Crystal	Symmetry	Case	lab value	Functional	Remark	Result
Cd2Sn3ZnO6	P4mm, No. 99	-	-	DFT (r2SCAN)	doubtful: it includes the strain energy of another functional's geometry	E_f -1.18 eV per atom
V3Ta2Al	P4/mmm	on the lattice of V3W2Al	-	PET-OMat-S (machine-learned potential)	-	bulk modulus B_0 204 GPa
Sc4CoRu3C8	I-42m	at 3 GPa	-	hybrid DFT (HSE06)	-	average DOS within approximately ±0.4 eV of the Fermi level 0.326 states/eV per atom
RbPbCl3 (rubidium lead trichloride)	I4/mcm, No. 140	-	-	WC	-	atomic volume 33.7 Å3/atom
Ag7Cu	Fmmm	-	-	EAM (force field)	-	shear modulus (VRH average) 33.68 GPa; Young's modulus (Voigt–Reuss–Hill average) 91.87 GPa; Poisson's ratio from the Hill-averaged bulk and shear moduli 0.364; v_L (polycrystal) 3.914 km/s; transverse acoustic velocity v_T in polycrystalline form 1.812 km/s; Debye temperature Θ_D from the average sound velocity 238.4 K
Ba2P2O5	P4/mmm, No. 123	-	-	PET-OMat-S (machine-learned potential)	-	lowest zone-center optical phonon frequency (negative if imaginary) -675.0 1/cm
Ag2Mo2O7 (silver dimolybdate)	P-1, No. 2	-	-	hybrid DFT (HSE06)	-	longest O–neighbour distance in the first coordination sphere 2.056 Å
Ag4Au5Pd	P2/m, No. 10	-	-	DFT (r2SCAN)	-	average DOS within approximately ±0.2 eV of the Fermi level 0.292 states/eV per atom; shear modulus (VRH average) 29.25 GPa; Young's modulus (Voigt–Reuss–Hill average) 81.84 GPa; Poisson's ratio from the Hill-averaged bulk and shear moduli 0.399; v_L (polycrystal) 3.431 km/s; transverse acoustic velocity v_T in polycrystalline form 1.406 km/s
NbAg4	C2/m	-	-	r2SCAN-L	-	computed band gap 0.00 eV
Hf2Sn3S6Se4	P3m1	at 1 GPa	-	HSE06+D3	-	volume change -4.148 %
CsTlF2	Amm2, No. 38	-	-	optB88-vdW	doubtful: it relaxed to a cell whose proportions differ from the given one's by over 8%	directional harmonic mean hole mass ⟨1/m_h*⟩⁻¹ 0.808 mₑ
Co5Ge3	Cmmm	-	-	DFT (r2SCAN)	doubtful	E_f -0.01 eV per atom
W2MoNi	Fm-3m, No. 225	-	-	DFT (LDA)	doubtful: it includes the strain energy of another functional's geometry	E_f 0.27 eV per atom
Na4C4P3N	Amm2, No. 38	-	-	CAM-B3LYP	doubtful: it includes the strain energy of another functional's geometry	energy difference ΔE with respect to the Fmm2 ordered configuration 0.241 meV atom⁻¹
W4CuAgGa2	Pm	-	-	DFT (PBEsol)	-	E_f 0.15 eV per atom
In6Te2S	C2/m, No. 12	-	-	DFT (r2SCAN)	-	average DOS within approximately ±0.2 eV of the Fermi level 0.274 states/eV per atom
Ba2TlPCl2	P-6m2, No. 187	-2.25% uniaxial strain along [1-100]	-	DFT (LDA)	-	atomic volume 31.6 Å3/atom
Sr3ZrTi2O9	P-3m1, No. 164	on the lattice of Ba3ZrTi2O9	-	GW (G0W0 from HSE06)	-	computed band gap 4.08 eV
Rb2CdGeSe4	I-4	+1.5% shear strain between [100] and [001]	-	DFT (PBEsol)	-	average electron effective mass 0.27 mₑ
Fe2MnPd	Fm-3m, No. 225	-	-	rVV10	-	net magnetic moment μ 2.16 μ_B/atom
NaTaO3	Pnma	at 3 GPa	NaTaO3 (Pnma) at ambient pressure: optical gap 4.0 eV (at room temperature, from the onset of optical absorption)	hybrid DFT (HSE06)	-	computed direct gap E_g,dir 3.949 eV
Hf3Zr2N4	C2/m, No. 12	at 5 GPa	-	DFT (PBEsol)	-	atomic volume 12.5 Å3/atom
NiPtSe2	Pnnm, No. 58	on the lattice of NiPdSe2	-	hybrid DFT (HSE06)	-	average DOS within approximately ±0.2 eV of the Fermi level 0.318 states/eV per atom
PbMgSeTe	P2/m, No. 10	-	-	PET-MAD-S 1.6 (machine-learned potential)	-	atomic volume 27.9 Å3/atom